At the SCAN level, strontianite (strontium carbonate) shows an elastic constant C33 of 132 GPa, an elastic constant C44 of 43.3 GPa and an elastic constant C66 of 27.0 GPa. At the MACE-MPA-0 (a learned potential that was trained on PBE), at its own relaxed structure and not DFT's level, orthorhombic BaSO4 (barium sulfate) in Pnma, no. 62 shows a volume of 15.2 Å³/atom. Experimentally, it has a volume of 14.45 Å³/atom (diffraction).